DFT results

an independent-particle absorption spectrum (r2SCAN+rVV10, shifted to HSE06's gap) predicts that ordered GeSe0.25S0.75 [#2] (gap: HSE06, wavelength: 589, thickness: 500) has a calculated energy of the absorption threshold above the fundamental gap of 0.44 eV, a refractive index n (λ = 589 nm) of 3.98 and a Δn at 589 nm of 0.159.

an independent-particle absorption spectrum (r2SCAN+rVV10, shifted to HSE06's gap) predicts that Ge2TeSe2 [#9] (gap: HSE06, wavelength: 589, thickness: 500) has a calculated energy of the absorption threshold above the fundamental gap of 0.17 eV, a refractive index n (λ = 589 nm) of 3.44 and a Δn at 589 nm of 0.930.

an independent-particle absorption spectrum (r2SCAN+U, shifted to HSE06's gap) gives CuZnW2O8 [#1] (gap: HSE06, wavelength: 589, thickness: 100) a calculated energy of the absorption threshold above the fundamental gap of 0.12 eV, a refractive index n (λ = 589 nm) of 2.20 and a Δn at 589 nm of 0.195.

an independent-particle absorption spectrum (r2SCAN, shifted to HSE06's gap) predicts that Cs2P2S6 [#71] has a calculated energy of the absorption threshold above the fundamental gap of 0.23 eV, a Δn at 589 nm of 0.230 and a refractive index n (λ = 589 nm) of 2.12.

an independent-particle absorption spectrum (r2SCAN, shifted to HSE06's gap) gives Ti3GeO8 [#21] (gap: HSE06, wavelength: 589, thickness: 500) a calculated energy of the absorption threshold above the fundamental gap of 0.24 eV, a refractive index n (λ = 589 nm) of 2.28 and a Δn at 589 nm of 0.010.

an independent-particle absorption spectrum (r2SCAN, shifted to HSE06's gap) gives Sr2MgWO6 [I4/m] (gap: HSE06, wavelength: 532, thickness: 500) a calculated energy of the absorption threshold above the fundamental gap of 0.24 eV, a refractive index n (λ = 532 nm) of 2.10 and a Δn at 532 nm of 0.008.

DFT (r2SCAN) gives willemite-type zinc orthogermanate (gap: own, wavelength: 589, thickness: 500) a calculated energy of the absorption threshold above the fundamental gap of 0.07 eV, a calculated Kane parameter Ep for the transition across the lowest direct bandgap of 0.00 eV, a refractive index n (λ = 589 nm) of 1.89 and a Δn at 589 nm of 0.029. When Zn2GeO4 (R-3) is measured, the refractive index is 1.769 (at 589 nm, middle principal value).

an independent-particle absorption spectrum (r2SCAN, shifted to HSE06's gap) gives Mg2CdO3 [#164] (gap: HSE06, wavelength: 589, thickness: 500) a calculated energy of the absorption threshold above the fundamental gap of 0.35 eV, a refractive index n (λ = 589 nm) of 1.92 and a Δn at 589 nm of 0.065.

an independent-particle absorption spectrum (r2SCAN, shifted to HSE06's gap) predicts that Ca2SnO4 [Pbam] has a calculated energy of the absorption threshold above the fundamental gap of 0.18 eV, a Δn at 589 nm of 0.036 and a refractive index n (λ = 589 nm) of 1.89.

an independent-particle absorption spectrum (r2SCAN+rVV10, shifted to HSE06's gap) predicts that Cu2ZnGeTe2S2 [#18] has a calculated energy of the absorption threshold above the fundamental gap of 0.16 eV, a Δn at 589 nm of 0.837 and a refractive index n (λ = 589 nm) of 3.29.

DFT (r2SCAN) predicts that X1-lanthanum monosilicate (gap: own, wavelength: 589, thickness: 500) has a calculated energy of the absorption threshold above the fundamental gap of 0.18 eV, a calculated Kane parameter Ep for the transition across the lowest direct bandgap of 0.01 eV, a refractive index n (λ = 589 nm) of 1.82 and a Δn at 589 nm of 0.027. In the lab, La2SiO5 (P21/c) shows a refractive index of 1.875 (at 589 nm, greatest principal value).

an independent-particle absorption spectrum (r2SCAN, shifted to HSE06's gap) predicts that Bi2TiO5 [#36] (gap: HSE06, wavelength: 589, thickness: 500) has a calculated energy of the absorption threshold above the fundamental gap of 0.13 eV, a refractive index n (λ = 589 nm) of 2.24 and a Δn at 589 nm of 0.030.

an independent-particle absorption spectrum (r2SCAN, shifted to HSE06's gap) gives Cu2ZnGeSe2S2 [#31] (gap: HSE06, wavelength: 589, thickness: 500) a calculated energy of the absorption threshold above the fundamental gap of 0.15 eV, a refractive index n (λ = 589 nm) of 3.03 and a Δn at 589 nm of 0.174.

an independent-particle absorption spectrum (r2SCAN, shifted to HSE06's gap) predicts that spinel silver tungsten oxide (gap: HSE06, wavelength: 589, thickness: 500) has a calculated energy of the absorption threshold above the fundamental gap of 0.93 eV, a refractive index n (λ = 589 nm) of 2.08 and a Δn at 589 nm of 0.000.

an independent-particle absorption spectrum (r2SCAN+rVV10, shifted to HSE06's gap) predicts that CuZn2AlS4 [#82] has a calculated energy of the absorption threshold above the fundamental gap of 0.08 eV, a Δn at 589 nm of 0.012 and a refractive index n (λ = 589 nm) of 2.42.

an independent-particle absorption spectrum (r2SCAN+rVV10, shifted to HSE06's gap) predicts that chalcopyrite zinc tin diphosphide (gap: HSE06, wavelength: 589, thickness: 500) has a calculated energy of the absorption threshold above the fundamental gap of 0.04 eV, a refractive index n (λ = 589 nm) of 3.66 and a Δn at 589 nm of 0.031.

an independent-particle absorption spectrum (r2SCAN, shifted to HSE06's gap) predicts that SrScSi4N7 [P63mc] (gap: HSE06, wavelength: 589, thickness: 500) has a calculated energy of the absorption threshold above the fundamental gap of 0.24 eV, a refractive index n (λ = 589 nm) of 2.19 and a Δn at 589 nm of 0.010.

an independent-particle absorption spectrum (r2SCAN+U, shifted to HSE06's gap) predicts that V4O5(PO4)2 [#1] (gap: HSE06, wavelength: 365, thickness: 500) has a calculated energy of the absorption threshold above the fundamental gap of 0.10 eV, a refractive index n (λ = 365 nm) of 2.37 and a Δn at 365 nm of 0.592.

an independent-particle absorption spectrum (r2SCAN, shifted to G0W0's gap) predicts that rutile tin(IV) oxide (gap: G0W0, wavelength: 193, thickness: 500) has a calculated energy of the absorption threshold above the fundamental gap of 0.78 eV, a refractive index n (λ = 193 nm) of 2.13 and a Δn at 193 nm of 0.240. Experiment gives SnO2 (P42/mnm) a refractive index of 2 (mean index) and a size of the birefringence of 0.1 (cassiterite, single crystal, natural gem).

an independent-particle absorption spectrum (r2SCAN, shifted to HSE06's gap) predicts that orthorhombic bismuth metasilicate [#36] (gap: HSE06, wavelength: 248, thickness: 500) has a calculated energy of the absorption threshold above the fundamental gap of 0.09 eV, a refractive index n (λ = 248 nm) of 2.64 and a Δn at 248 nm of 0.293.

an independent-particle absorption spectrum (r2SCAN, shifted to HSE06's gap) predicts that InAlO3 [#194] has a calculated energy of the absorption threshold above the fundamental gap of 0.34 eV, a Δn at 589 nm of 0.044 and a refractive index n (λ = 589 nm) of 1.87.

r2SCAN+U predicts that rhombohedral bismuth iron oxide [#161] (gap: own, wavelength: 193, thickness: 500) has a calculated energy of the absorption threshold above the fundamental gap of 0.13 eV, a calculated Kane parameter Ep for the transition across the lowest direct bandgap of 0.02 eV, a refractive index n (λ = 193 nm) of 2.44 and a Δn at 193 nm of 0.034. Experiment gives it a size of the birefringence of 0.34 (at 550 nm, optically negative, 297 K, retardation measured on an oblique cut). Experiment gives BiFeO3 (R3c) a refractive index of 2.6 (film, at 635 nm, approximate, on quartz, grown at 700 °C, transmission).

an independent-particle absorption spectrum (r2SCAN+rVV10, shifted to HSE06's gap) gives BaAg2SiS4 [#23] (gap: HSE06, wavelength: 589, thickness: 500) a calculated energy of the absorption threshold above the fundamental gap of 1.30 eV, a refractive index n (λ = 589 nm) of 2.51 and a Δn at 589 nm of 0.157.

an independent-particle absorption spectrum (r2SCAN, shifted to HSE06's gap) gives BaSrLuBiO6 [#7] (gap: HSE06, wavelength: 302, thickness: 500) a calculated energy of the absorption threshold above the fundamental gap of 0.23 eV, a refractive index n (λ = 302 nm) of 2.70 and a Δn at 302 nm of 0.046.

an independent-particle absorption spectrum (r2SCAN, shifted to HSE06's gap) predicts that neodymium disulfide [#14] (remark: 4f levels left out) has a calculated energy of the absorption threshold above the fundamental gap of 1.51 eV, a Δn at 589 nm of 0.571 and a refractive index n (λ = 589 nm) of 3.11.

an independent-particle absorption spectrum (r2SCAN, shifted to HSE06's gap) gives Mg2Hg2TeSe3 [#5] (gap: HSE06, wavelength: 1064, thickness: 500) a calculated energy of the absorption threshold above the fundamental gap of 0.09 eV, a refractive index n (λ = 1064 nm) of 2.66 and a Δn at 1064 nm of 0.011.

an independent-particle absorption spectrum (r2SCAN, shifted to HSE06's gap) predicts that MgSb2O6 [P42/mnm] has a calculated energy of the absorption threshold above the fundamental gap of 0.77 eV, a Δn at 589 nm of 0.080 and a refractive index n (λ = 589 nm) of 1.92. Experiment gives it a refractive index of 1.885 (bystromite, at 589 nm).

an independent-particle absorption spectrum (r2SCAN, shifted to G0W0's gap) gives Sr6HfO8 [#225] (gap: G0W0, wavelength: 193, thickness: 500) a calculated energy of the absorption threshold above the fundamental gap of 0.01 eV, a refractive index n (λ = 193 nm) of 2.32 and a Δn at 193 nm of 0.000.

an independent-particle absorption spectrum (r2SCAN, shifted to HSE06's gap) predicts that Tl2CdGeTe4 [#121] has a calculated energy of the absorption threshold above the fundamental gap of 0.44 eV, a Δn at 589 nm of 0.531 and a refractive index n (λ = 589 nm) of 3.95.

r2SCAN+U predicts that ferrous pseudobrookite (FeTi2O5) (gap: own, wavelength: 589, thickness: 500) has a calculated energy of the absorption threshold above the fundamental gap of 0.10 eV, a calculated Kane parameter Ep for the transition across the lowest direct bandgap of 0.03 eV, a refractive index n (λ = 589 nm) of 2.58 and a Δn at 589 nm of 0.138.

an independent-particle absorption spectrum (r2SCAN+rVV10, shifted to HSE06's gap) predicts that InSb3S6 [#36] has a calculated energy of the absorption threshold above the fundamental gap of 0.04 eV, a Δn at 589 nm of 0.398 and a refractive index n (λ = 589 nm) of 3.66.

DFT (r2SCAN) predicts that sulvanite-type copper tantalum telluride (gap: own, wavelength: 589, thickness: 500) has a calculated energy of the absorption threshold above the fundamental gap of 0.59 eV, a calculated Kane parameter Ep for the transition across the lowest direct bandgap of 0.00 eV, a refractive index n (λ = 589 nm) of 3.56 and a Δn at 589 nm of 0.000.